First-principles data

HSE06 with spin-orbit coupling gives CsYHgSe3 (Cmcm) (on the r2SCAN+rVV10 structure) a calculated minimum vertical gap between the valence and conduction bands of 2.26 eV. In the lab, CsYHgSe3 (Cmcm) shows an optical gap of 2.54 eV (orthorhombic, single crystal, (001) face).
B3LYP predicts that orthorhombic perovskite ScLaO$_{3}$ has a calculated minimum vertical gap between the valence and conduction bands of 6.06 eV. Experimentally, it has a band gap of 6.0 eV (onset of optical conductivity).
rVV10 predicts that FeI2 (P-3m1) has a volume per atom of 31.5 Å^3/atom.
revPBE+D3 predicts that kyawthuite (BiSbO$_{4}$) (remark: the highest polar mode's) has a long-wavelength transverse optical (TO) phonon frequency of 665 cm-1.
PBE+U gives Li$_{2}$MoO$_{6}$Te (P2$_{1}$/c) a calculated minimum vertical gap between the valence and conduction bands of 3.18 eV.
OFR2 gives AlTi4N3 (P63/mmc) (remark: the same as without the splitting, since it is a metal in OFR2) a highest zone-center phonon frequency with LO-TO splitting of 614 cm-1.
BEEF-vdW gives ThCr2Si2-type Pd$_{2}$BaAs$_{2}$ a volume per atom of 22.1 Å^3/atom.
r2SCAN+D3 predicts that hexagonal InSc$_{3}$ has a cell length a of 6.358 Å and a c-axis length of 5.180 Å. Experiment gives it a = 6.421, c = 5.183 Å (D0_19).
r2SCAN+D3 predicts that layered lithium cobaltate (R3̄m) has a volume per atom of 7.8 Å^3/atom. Measurements on LiCoO2 (R-3m) find a volume of 8.06 Å³/atom (diffraction).
optB86b-vdW gives La3Te4 (I-43d) a cell length a of 9.614 Å. In experiments on it, a = 9.621 Å (Th3P4 type).
HSEsol predicts that CsGdHgSe3 (Cmcm) has a spin moment at the Gd site of 7.01 μ_B.
BEEF-vdW gives calcite-type MgCO$_{3}$ a formation energy from the elements of -2.06 eV atom⁻¹. In experiments on it, the formation enthalpy is -1096 kJ/mol (298 K).
r2SCAN0 gives HgCr2S4 (Fd-3m) a total magnetic moment per atom of 0.86 μ_B/atom. As measured, it has a saturation moment per atom of 0.757 μB (spinel, 4 K).
hybrid DFT (HSE06) gives clausthalite (PbSe) a B$_{0}$ of 51 GPa. In the lab, it shows a bulk modulus of 54 GPa (clausthalite).
r2SCAN+D3 gives beta-LiAl (Fd-3m) a formation energy from the elements of -0.20 eV atom⁻¹. Experimentally, LiAl (Fd-3m) has a formation enthalpy of -13 kcal/mol (298 K).
MS2 predicts that Bi3(TeO6)(BO3) (P63) has a volume per atom of 14.0 Å^3/atom. Experimentally, it has a volume of 13.97 Å³/atom (293 K, diffraction).
DFT (r2SCAN) gives L12 SnPd$_{3}$ a formation energy from the elements of -0.49 eV atom⁻¹.
LAK gives zinc blende GaP a long-wavelength transverse optical (TO) phonon frequency of 351 cm-1. Measurements on it find a zone-centre TO phonon of 45.1 meV (Raman scattering).
SCAN gives CsSbSe$_{2}$ (P2$_{1}$/c) a calculated electronic band gap of 1.40 eV.
DFT (r2SCAN) gives antifluorite Li$_{2}$Te a volume per atom of 23.2 Å^3/atom. Experimentally, it has a volume of 22.93 Å³/atom (diffraction).
B3LYP gives α-KNO3 (Pnma) a formation energy from the elements of -0.97 eV atom⁻¹. As measured, it has a formation enthalpy of -1.025 eV/atom (298.15 K, National Bureau of Standards evaluation of thermochemical measurements).
DFT (LDA) gives CsCl-type FeTi a longitudinal wave velocity v$_{l}$ of 7.13 km s⁻¹, a shear-wave speed of 3.79 km s⁻¹ and a Debye temperature (Θ$_{D}$) of 543 K. Measurements on it find a Debye temperature of 529 K (CsCl type, Mossbauer lattice temperature from 78-295 K slope, bare Fe atom mass assumed, 57Fe Mossbauer recoil-free fraction).
revPBE+D3 gives CsCl-type AlFe a B$_{0}$ of 195 GPa. In the lab, it shows a bulk modulus of 152 GPa.
RPBE predicts that orthorhombic CuGeO$_{3}$ (Pmma) (remark: it relaxed far from the starting structure) has a calculated electronic band gap of 0.82 eV. When CuGeO3 (Pmma) is measured, the optical gap is 3.5 eV (roughly, at an unstated temperature, from the absorption edge).